formula	space group	case	measured	method	result
C3HfSi2	P3m1	pressurized to 6 GPa	-	r²SCAN	a 3.185 Å; length of lattice vector c 16.06 Å; crystallographic density Dx 6.371 g/cc; mean NN distance 1.927 Å; average distance from the Hf site to its 4 nearest neighbors 2.088 Å
AgAu9In2	P4/mmm	-	-	r²SCAN	a 4.202 Å; length of lattice vector c 12.31 Å; crystallographic density Dx 16.12 g/cc; mean NN distance 2.924 Å
C4H10N2O4	Pccn	+1% biaxial strain in the (010) plane	C4H10N2O4 (Pccn): a = 7.782, b = 8.642, c = 10.23 Å (293 K, diffraction, on the paper's own axes)	r²SCAN+D3(BJ)	a 7.701 Å; cell length b 8.473 Å; length of lattice vector c 10.33 Å; crystallographic density Dx 1.480 g/cc; mean NN distance 1.119 Å; shortest O–neighbor distance in the first coordination shell 1.247 Å
Co4Ge2Ni	R-3m	(0001) plane strained biaxially by +1.5%	-	PBEsol	a 3.930 Å; length of lattice vector c 18.82 Å; crystallographic density Dx 8.701 g/cc; mean NN distance 2.341 Å; shortest Co–neighbor distance in the first coordination shell 2.308 Å; distance from Co to its farthest first-shell neighbor 2.763 Å
C20H17N3O3	P1	pressurized to 1 GPa	C20H17N3O3 (P1): a = 5.707, b = 8.886, c = 9.503 Å (single crystal, 293 K, single-crystal X-ray diffraction, on the paper's own axes)	rVV10	a 5.302 Å; cell length b 8.829 Å; length of lattice vector c 9.187 Å; crystallographic density Dx 1.494 g/cc; mean NN distance 1.146 Å; shortest C–neighbor distance in the first coordination shell 1.086 Å
CdHg2MgSe4	R3m	R3m configuration, 20% heteroatomic pairs	-	HSE06	a 4.330 Å; length of lattice vector c 42.26 Å; crystallographic density Dx 6.199 g/cc; mean NN distance 2.634 Å
Sc3CoPt2	P4/mmm	+0.75% biaxial strain in the (001) plane	-	PBEsol	a 3.247 Å; length of lattice vector c 9.435 Å; crystallographic density Dx 9.748 g/cc; mean NN distance 2.769 Å; shortest Sc–neighbor distance in the first coordination shell 2.735 Å; distance from Sc to its farthest first-shell neighbor 3.247 Å
LaSb	P4/mmm	-	-	r²SCAN	a 4.192 Å; length of lattice vector c 3.471 Å; crystallographic density Dx 7.095 g/cc; mean NN distance 3.435 Å